DFT results

Cs<sub>2</sub>CdSnBr<sub>2</sub>Cl<sub>4</sub> [I4/mmm] by r²SCAN => atomic volume 33 Å^3/atom
Li<sub>2</sub>TaNbO<sub>6</sub> [R-3], +1.5% uniaxial strain along [0001] by PBE => atomic volume 11 Å^3/atom
STO (SrTiO<sub>3</sub>) [P4mm], at 3 GPa by rigid-ion Morse (force field) => atomic volume 12 Å^3/atom; vs observed: SrTiO3 (Pm-3m) at ambient pressure: volume 11.91 Å³/atom (diffraction)
TiMo3Se8 [P-6m2] by vdW-DF-cx => atomic volume 20 Å^3/atom
LaAgZn [P-6m2], +1% uniaxial strain along [11-20] by PBE => atomic volume 24 Å^3/atom
germanium (Ge), at 1.5 GPa by PBE+rVV10L => atomic volume 23 Å^3/atom; vs observed: Ge (Fd-3m) at ambient pressure: volume 22.64 Å³/atom (298 K, diffraction)
zinc sulphide (ZnS) [P6<sub>3</sub>mc] by Stillinger-Weber (force field) => atomic volume 20 Å^3/atom; vs observed: volume 19.78 Å³/atom (16-layer polytype, diffraction)
cubic ordered Al0.125In0.125Ga0.75Sb [F-43m], at a pressure of 1 GPa by r²SCAN => atomic volume 29 Å^3/atom
PbCd<sub>2</sub>S<sub>3</sub> [Imm2] by PBEsol => atomic volume 28 Å^3/atom
rock-salt scandium monoselenide by PBE => atomic volume 21 Å^3/atom; vs observed: volume 20.09 Å³/atom (diffraction)
B1 yttrium monosulfide by r²SCAN => atomic volume 21 Å^3/atom; vs observed: volume 20.65 Å³/atom (diffraction)
ordered PbGe<sub>0.5</sub>Sn<sub>0.5</sub> [P3m1], at 4 GPa by PBEsol => atomic volume 32 Å^3/atom
LaY<sub>2</sub> [P-6m2] by PET-OMAD-S (machine-learned potential) => atomic volume 32 Å^3/atom
InGaAsSb [Pmm2], +2.4% biaxial strain in the (100) plane by r²SCAN => atomic volume 30 Å^3/atom
NaLiTa2O6 [Cmmm] by MACE-MPA-0 (machine-learned potential) => atomic volume 12 Å^3/atom
Ga<sub>6</sub>N<sub>5</sub>P [P3m1] by PET-OMat-S (machine-learned potential) => atomic volume 13 Å^3/atom
Ag<sub>3</sub>Pt [Pm-3m] by revPBE => atomic volume 18 Å^3/atom
TiNiSi<sub>4</sub> [R-3m] by PBE => atomic volume 15 Å^3/atom
rock-salt yttrium nitride by PBEsol => atomic volume 14 Å^3/atom; vs observed: volume 14.50 Å³/atom (diffraction)
tetragonal bismuth oxide iodide by r2SCAN+rVV10 => atomic volume 25 Å^3/atom; vs observed: volume 24.16 Å³/atom (diffraction)
TiMoTe4 [P21/m], +1.5% biaxial strain in the (001) plane by PBE+D3(BJ) => atomic volume 25 Å^3/atom
Ti<sub>3</sub>W<sub>4</sub> [Fmmm], +0.8% uniaxial strain along [001] by PET-MAD-S 1.6 (machine-learned potential) => atomic volume 16 Å^3/atom
Ba<sub>2</sub>ZrTiO<sub>6</sub> [P4/mmm] by PBEsol => atomic volume 14 Å^3/atom
C49 titanium digermanide by PBE => atomic volume 16 Å^3/atom; vs observed: TiGe2 (Fddd): volume 15.97 Å³/atom (diffraction)